Computed values

## Zr4Te5S (C2/m), +3% biaxial (010) strain at constant perpendicular cell length
r2SCAN meta-GGA results
theoretical Eg: 0.00 eV

## Cu2SnTe3 (Cc), -3% uniaxial strain along [001], other dimensions held
GGA-PBEsol results
theoretical Eg: 0.00 eV

## Pd3In (Pm-3m), +0.8% uniaxial deformation along [111]
HSE06 hybrid DFT results
theoretical Eg: 0.00 eV

## KAlTe2 (P4_2/m), +3% biaxial (001) strain at constant perpendicular cell length
evGW0@PBEsol results
theoretical Eg: 3.81 eV

## Ga3BAs4 (Cm)
HSE06 hybrid DFT results
theoretical Eg: 1.14 eV

## CaGeTe2 (Fd-3m)
M06-2X results
theoretical Eg: 4.43 eV

## Ga4GeSb2Te (Fmm2), atomic ordering with Fmm2 symmetry
HSE06 hybrid DFT results
theoretical Eg: 0.71 eV

## SnSSe (P6_3mc)
DD-RSH-CAM results
theoretical Eg: 1.56 eV
lab value: SnSSe (alloy, P-3m1): band gap 1.59 eV (nanostructure, diffuse reflectance)

## SrPdCu4 (P-6m2), ε_biax = +1.5% in the (0001) plane
AM05 results
theoretical Eg: 0.00 eV

## Ti6NbAl5 (Cmmm), +2.4% biaxial (010) strain at constant perpendicular cell length
rMS-RPBEl results
theoretical Eg: 0.00 eV

## Os6BSi2 (P-62m)
HSEsol results
theoretical Eg: 0.00 eV

## GdCoPbSi2 (Aem2), at 10 GPa
HSE06 hybrid DFT results
theoretical Eg: 0.00 eV

## CdZrO3 (R-3c)
HSE06 hybrid DFT results
theoretical Eg: 4.06 eV

## As2Se3 (C2/m), -2% uniaxial deformation along [010]
HSE06+D3 results
theoretical Eg: 1.08 eV
lab value: unstrained As2Se3 (amorphous): optical gap 1.76 eV (Tauc plot)

## Cu2HgGeSeS2Te (Cm), on the lattice of Cu2HgSiSeS2Te
HSE06 hybrid DFT results
theoretical Eg: 0.81 eV

## Ca8BiSbTe4Br2 (C222)
GLLB-SC results
theoretical Eg: 1.75 eV

## Ti5Ga2N3 (R-3m), under an applied pressure of 2 GPa
mBEEF results
theoretical Eg: 0.00 eV

## AgNaIn2Te4 (I-4)
r2SCAN0 results
theoretical Eg: 2.26 eV

## Ag2MgCl2Br2 (Cmmm)
HSE06 hybrid DFT results
theoretical Eg: 2.62 eV

## Ga2B2P3Sb (R3m)
RS-DDH results
theoretical Eg: 1.14 eV

## CaCoF5 (Immm)
LDA+U results
theoretical Eg: 1.92 eV

## ZrHfGa4 (P6/mmm)
HSE06 hybrid DFT results
theoretical Eg: 0.00 eV

## Cd5Zn2Se3Te4 (Imm2)
HSE06 hybrid DFT results
theoretical Eg: 0.00 eV

## NaAuSe (Cmme)
WC results
theoretical Eg: 1.83 eV

## Zr4Mo3 (C2/m)
GGA-PBEsol results
theoretical Eg: 0.00 eV

## LaY2Co2B2O3 (I4/mmm), ε_biax = +0.5% in the (001) plane
r2SCAN meta-GGA results
theoretical Eg: 0.00 eV

## Hf2Zr2Se7Te (Pm), -1.5% uniaxial deformation along [100]
HSE06+D3 results
theoretical Eg: 0.38 eV

## Mg2LiAlTe4 (I-42m)
DFT-LDA results
theoretical Eg: 2.30 eV

## SrMgSi (Pnma)
DFT-LDA results
theoretical Eg: 0.00 eV

## YSc3In2N6 (Amm2), -3.6% biaxial (001) strain at constant perpendicular cell length
AM05 results
theoretical Eg: 0.60 eV

## Rb3CoH6 (Fm-3m)
B1WC results
theoretical Eg: 3.98 eV

## GaAlSe2 (I4/mcm), +1% biaxial strain in the (001) plane
r2SCAN meta-GGA results
theoretical Eg: 0.32 eV